{"compound": "Ruddlesden-Popper Sr2TiO4", "space_group": "I4/mmm", "system": "+0.75% shear strain between [001] and [110]", "method": "vdW-DF-C09", "calculated VBM–CBM gap [eV]": 2.0, "measured": "unstrained Sr2TiO4 (I4/mmm): band gap 3.52 eV (powder, 295 K, diffuse reflectance)"}